First-principles data

Compound; Space group; Theory; Cell volume per atom [Å^3/atom]; observed
SrHI; P4/nmm; HSEsol; 25.5; volume 26.91 Å³/atom (diffraction)
Ac5Pt3; P63/mcm; r²SCAN+rVV10; 30.8; -